Calculated properties

Pd5Cu4 (I4/mmm) (biaxially strained by +2% in the (100) plane) was studied in r2SCAN meta-GGA, where its mean atomic volume equals 13.8 A^3/atom.
Zn4Si3GeO12 (P-1) was studied in r2SCAN meta-GGA, where its mean atomic volume equals 8.5 A^3/atom.
Ga7N3As3Sb (Imm2) (-1% uniaxial strain parallel to [100]) was studied in DFT (PBEsol), where its mean atomic volume equals 17.8 A^3/atom.
MnNi3Pt (I4mm) was studied in MACE-MPA-0 (machine-learned potential) (remark: not the ground state), where its mean atomic volume equals 12.5 A^3/atom.
Within DFT (PBEsol), reidite (ZrSiO4) (I41/a) (at 12 GPa) is found to have a mean atomic volume of 9.4 A^3/atom. Experiment gives ZrSiO4 (I41/a) at ambient pressure a volume of 10.09 Å³/atom (diffraction).
Within PBEsol0, KNa2Cl3 (P-3m1) is found to have a mean atomic volume of 24.4 A^3/atom.
Au6Si (P4/mmm) was studied in AM05, where its mean atomic volume equals 17.4 A^3/atom.
Rh8Cu (I4/mmm) was studied in HSE12, where its mean atomic volume equals 13.4 A^3/atom.
Within DFT (PBEsol), Cu6Ge (R-3m) is found to have a mean atomic volume of 11.9 A^3/atom.
Na3Mn2BiO6 (C2/m) (pressurized to 10 GPa) was studied in HSE06 hybrid DFT, where its mean atomic volume equals 11.2 A^3/atom.
Within HSE06 hybrid DFT, Au4InSn2Sb (I4/mmm) is found to have a mean atomic volume of 23.1 A^3/atom.
Li2ZnSiO4 (C2/m) was studied in DFT (PBEsol), where its mean atomic volume equals 8.3 A^3/atom.
Mo3Cr5 (P4/mmm) was studied in r2SCAN meta-GGA, where its mean atomic volume equals 13.0 A^3/atom.
Within DFT (PBEsol), TaRu (P4/mmm) (+0.5% biaxial strain in the (100) plane) is found to have a mean atomic volume of 15.6 A^3/atom. In the lab, unstrained TaRu (P4/mmm) shows a volume of 15.96 Å³/atom (diffraction).
KAu2PSe4 (I222) was studied in DFT (PBEsol), where its mean atomic volume equals 26.9 A^3/atom.
Within r2SCAN+D3(BJ), C6H2Br2N2O (P2_12_12_1) is found to have a mean atomic volume of 14.0 A^3/atom. When it is measured, the volume is 13.87 Å³/atom (200 K, diffraction).